Compound & Space group & System & Functional & Remark & Result & experiment \\
\hline
Ag3Cu3Al2 & R-3m & -2.4% biaxial strain in the (0001) plane & DFT (PBEsol) & doubtful: the k-mesh, or the interpolation on it, may be too coarse & electronic density of states near the Fermi level (within about 0.2 eV) 0.269 states/eV per atom & - \\
rock-salt CaS & Fm-3m & +1.5% biaxial strain in the (001) plane & DFT (PBE) & - & calculated band gap E$_g$ 2.40 eV & unstrained CaS (NaCl structure, Fm-3m): band gap 4.43 eV (2 K, indirect, X-Gamma) \\
TaMnB2 & Amm2 & - & MACE-MPA-0 (machine-learned potential) & doubtful: it relaxed to a cell whose proportions differ from the given one's by over 8% & V/N 9.8 Å³/atom & - \\
AlGaTa$_2$ & Pmmm, orthorhombic & - & DFT (PBEsol) & - & V/N 16.3 Å³/atom & - \\
KCo2Hg9 & P6/mmm & - & r2SCAN+rVV10 & - & net magnetic moment μ 0.30 μ_B/atom & - \\
NaCl-type hafnium carbide & - & P = 15 GPa & DFT (PBEsol) & without LO-TO splitting & ω$_{max}$(Γ) 503 cm-1 & - \\
rock-salt scandium nitride & - & -2% biaxial strain parallel to (001) & DFT (PBE) & without LO-TO splitting & ω$_{max}$(Γ) 350 cm-1 & ScN (Fm-3m): highest zone-centre phonon 340.7 cm⁻¹ (film, spectroscopic ellipsometry) \\
Bi$_2$SbAsSe$_3$Te$_3$ & - & freestanding sheet & DFT-LDA & doubtful & E$_{vac}$ − E$_{VBM}$ 5.68 eV & - \\
hcp Pd & P63/mmc & - & optB86b-vdW & doubtful & Fermi-surface average of v$_F$ 2.434 10⁵ m/s & - \\
SnGeO$_4$ & Pmn2$_1$, orthorhombic & uniaxially strained by -1% along [100] & DFT (PBEsol) & - & first-shell Sn bond distance (max.) 2.083 angstrom; mean transverse strain ε$_{trans}$ 0.362 % & - \\
zinc-blende gallium phosphide & - & -1.2% biaxial strain parallel to (001) & DFT (PBE) & - & density ρ 4.069 g cm⁻³; average nearest-neighbour interatomic distance 2.372 angstrom; shortest bond length from P to its first coordination sphere 2.372 angstrom; first-shell P bond distance (max.) 2.372 angstrom; lattice strain perpendicular to the (001) planes 1.000 % & unstrained GaP (zincblende, F-43m): density 4138 kg/m³, or 4.138 g/cm³ (298 K) \\
GeSi2 & P-3m1 & +2.4% uniaxial strain along [1-100], other dimensions held & DFT (PBEsol) & - & hole effective mass (harmonic mean over directions) 0.158 m_0; strain energy per atom 6.116 meV/atom; axial stress under uniaxial loading (tensile positive) 3.928 GPa & - \\
Ta3NbC4 & C2/m & +2% biaxial strain in the (001) plane & DFT (PBEsol) & - & V/N 11.3 Å³/atom & - \\
SnMgO$_2$ & P4mm, tetragonal & P = 2 GPa & rev-vdW-DF2 & - & V/N 16.3 Å³/atom & - \\
SnGe$_2$Si$_7$ & R3m, rhombohedral & - & GFN1-xTB (tight binding) & - & G$_{VRH}$ 34.80 GPa; E$_{Hill}$ 90.75 GPa; elastic constant C$_{11}$ 126.7 GPa; elastic constant C$_{12}$ 54.22 GPa; elastic constant C$_{13}$ 46.64 GPa; elastic constant C$_{33}$ 145.4 GPa & - \\
PbMgAs$_2$ & P3m1, trigonal & - & PET-OMAD-S (machine-learned potential) & without LO-TO splitting & ω$_{max}$(Γ) 312 cm-1 & - \\